Simulation summary

* Ni5Tl (Cmmm, no. 65): DFT-r2SCAN (remark: without LO-TO splitting) highest phonon wavenumber at q = 0 (without LO–TO splitting) 252 cm-1
* 1T-PdS2 (P-3m1): rVV10 D(E) averaged from about 0.4 eV below to about 0.4 eV above E_F 0.355 states/eV per atom
* CsGaSbH (P3m1, no. 156): DFT-r2SCAN (remark: doubtful: two programs disagree under PBEsol) mean electronic dielectric constant ε_∞ 8.314, directionally averaged long-wavelength refractive index 2.884
* Ag2CdGeS4 (I-4, no. 82): DD-RSH-CAM calculated band gap 2.47 eV [observed: Ag2CdGeS4 (orthorhombic): band gap 2.32 eV]
* B5P2AsSb2 (C2, no. 5): DFT-r2SCAN volume per atom 14.4 Å3/atom
* In4Sn3Pb (C222, no. 21): MACE-MPA-0 (machine-learned potential) Hill shear modulus 5.42 GPa, VRH-averaged elastic modulus E 15.50 GPa, maximum zone-centre vibrational frequency of the computational cell 96.43 cm-1, enthalpy of mixing ΔH_mix from the I41/amd end members InSn and InPb 2.052 meV atom⁻¹, ν_VRH 0.430, polycrystalline P-wave velocity 2.421 km/s
* Ti2MoWGe4Si4 (C222, no. 21): vdW-DF (remark: doubtful: it includes the strain energy of another functional's geometry) E_f -0.03 eV per atom
* Ca3Hf2ZrO9 (Cmmm, no. 65): DFT-PBEsol lowest zone-center optical phonon frequency (negative if imaginary) -187.2 cm-1, mean electronic dielectric constant ε_∞ 4.528, directionally averaged long-wavelength refractive index 2.128
* CaO: DFT-PBEsol static ε_r 15.7 [observed: static permittivity 11.1 (infrared dielectric response)]
* Sc2InS (R3m): DFT-PBEsol product of resistivity and electron mean free path in the ab plane 15.53 10⁻¹⁶ Ω m², ρ × λ parallel to the c axis 33.92 10⁻¹⁶ Ω m², ν_VRH 0.256, polycrystalline P-wave velocity 5.449 km/s, speed of sound (shear waves, polycrystal) 3.122 km/s, elastic-constant Debye temperature T_D 378.5 K
* YRh3Al2 (P6/mmm): DFT-HSE06 E_f -1.11 eV per atom
* Mg2CdZnS4 (P-4m2, no. 115): MACE-MPA-0 (machine-learned potential) (remark: without LO-TO splitting) highest phonon wavenumber at q = 0 (without LO–TO splitting) 383 cm-1